Calculated properties

Li2CaOTe in P4/mmm / r2SCAN+D4 / conduction-band effective mass 0.32 m_e
tetragonal Ag1 Ga1 Pd1 Pt1 in I4/mmm, biaxially strained by +1% in the (001) plane / r²SCAN / strain component in the direction normal to (001) -1.374 %
trigonal Ga2 La1 Pd2 Y1 in P3̄m1 / PBEsol+SOC / average DOS within approximately ±0.2 eV of the Fermi level 0.804 states/eV per atom
orthorhombic Al4 Ge1 O10 Ti1 in Amm2 / PBEsol / bulk modulus 198 GPa
tetragonal Ca1 O4 Ru1 in I4₁/a, biaxially strained by +1% in the (001) plane / optB88-vdW / maximum site-projected spin moment 0.961 Bohr magnetons
FeCN2 in P-6m2 / r²SCAN (remark: doubtful: the run may have ended in a false, metastable or unconverged electronic or spin state) / average DOS within approximately ±0.4 eV of the Fermi level 0.380 states/eV per atom
tetragonal Au1 Ga1 Mg2 Sr1 in I4mm / LDA / computed band gap E_g 0.00 eV
TiZn2Ga in P4/mmm / PET-OMat-S (machine-learned potential) / bulk modulus 96 GPa
cubic P1 Sc4 Se3 in Pm3̄m, biaxially strained by -1% in the (111) plane / HSE03 / lowest optical-branch frequency at the BZ center (negative for an imaginary mode) 78.82 cm⁻¹
rhombohedral LaGaO3 in R-3c, -1% uniaxial strain along [0001] / PBEsol / lowest optical-branch frequency at the BZ center (negative for an imaginary mode) 39.36 cm⁻¹
monoclinic Ba1 Cu2 S2 Se2 Sn1 in C2 / PET-OMAD-S (machine-learned potential) / formation energy -0.74 eV per atom
cubic Cu1 Sr2 in Fm3̄m / r²SCAN / V/N 36.7 A^3/atom
rhombohedral In1 O6 V3 in R3 / r²SCAN / V/N 10.7 A^3/atom
orthorhombic Fe2 V1 in Immm / MACE-MPA-0 (machine-learned potential) / formation energy -0.10 eV per atom
cubic In₅AgS₈ / r²SCAN / V/N 23.0 A^3/atom
orthorhombic Ga1 Li1 Sn1 in Fmmm / BEEF-vdW (remark: doubtful: it relaxed to a cell whose proportions differ from the given one's by over 8%) / average DOS within approximately ±0.2 eV of the Fermi level 0.369 states/eV per atom
Mn3Ge in I4/mmm, +1% biaxial strain in the (100) plane, other dimensions held / EV93 (remark: not the ground state) / net magnetic moment μ 1.25 μ_B/atom [measured: unstrained Mn3Ge (D0_22, I4/mmm): saturation moment per atom = 0.23 μB (298 K, composition Mn3.4Ge)]
phenacite-type trigermanium tetranitride / M05-2X / computed band gap E_g 7.13 eV
rhombohedral Mg4 S4 Se1 Zn1 in R3m / TASK / computed band gap E_g 4.01 eV
MoWS6 in C2/m / HISS / average DOS within approximately ±0.4 eV of the Fermi level 0.403 states/eV per atom / modulus of rigidity (Hill average) 59.73 GPa / E_Hill 147.6 GPa / maximum zone-centre vibrational frequency of the computational cell 487.6 cm⁻¹ / Poisson's ratio (Hill) 0.235 / polycrystalline P-wave velocity 5.755 km s⁻¹
monoclinic ordered Sb₂Se₀.₅Te₂.₅ in C2/m / LDA / average DOS within approximately ±0.2 eV of the Fermi level 0.332 states/eV per atom
hexagonal Au1 Ga3 Sc3 Si2 in P6̄2m / PET-OMat-S (machine-learned potential) / modulus of rigidity (Hill average) 22.85 GPa / E_Hill 63.16 GPa / second-order elastic constant C11 106.6 GPa / second-order elastic constant C12 89.15 GPa / second-order elastic constant C13 64.79 GPa / second-order elastic constant C33 157.6 GPa
B4 zinc monoxide, under +1.5% shear between [0001] and [112̄0] / PBEsol / strain energy 0.306 meV atom⁻¹ / shear stress τ 0.544 GPa
orthorhombic Mn3 Nb1 Ru3 Ta2 Ti3 in Cmm2 / PBEsol / polycrystalline P-wave velocity 6.029 km s⁻¹ / speed of sound (shear waves, polycrystal) 3.192 km s⁻¹ / elastic Debye temperature θ_D 440.2 K
hexagonal Au2 In1 Sc1 Si2 in P6̄m2 / PBEsol / average DOS within approximately ±0.2 eV of the Fermi level 0.380 states/eV per atom / modulus of rigidity (Hill average) 49.47 GPa / E_Hill 128.8 GPa / second-order elastic constant C11 210.3 GPa / second-order elastic constant C12 100.0 GPa / second-order elastic constant C13 59.57 GPa
tetragonal Ir2 Sc3 Sn1 in P4/mmm / HSE06 / computed band gap E_g 0.00 eV
tetragonal Au1 In2 in P4/nmm / r2SCAN+SOC / average DOS within approximately ±0.2 eV of the Fermi level 0.351 states/eV per atom
BaTe in P63/mmc / PET-OMAD-S (machine-learned potential) / modulus of rigidity (Hill average) 15.69 GPa / E_Hill 39.67 GPa / second-order elastic constant C11 40.67 GPa / second-order elastic constant C12 20.02 GPa / second-order elastic constant C13 16.47 GPa / second-order elastic constant C33 69.96 GPa
monoclinic B2 Ba1 Mg1 O6 Sr1 in Cm / HISS / computed band gap E_g 7.43 eV
monoclinic In1 S1 Se1 in P2₁/c / PET-OMat-S (machine-learned potential) (remark: without LO-TO splitting) / highest-frequency Γ mode without LO–TO splitting 317 cm⁻¹
orthorhombic B1 Pd2 in Pnnm, biaxially strained by -3.6% in the (100) plane / PET-MAD-S 1.6 (machine-learned potential) / V/N 12.5 A^3/atom [measured: unstrained B1 Pd2 (Pnnm): volume = 12.47 Å³/atom (diffraction)]
tetragonal Au2 Mg1 Sn1 Sr1 in I4̄m2 / PBEsol / lowest optical-branch frequency at the BZ center (negative for an imaginary mode) 53.77 cm⁻¹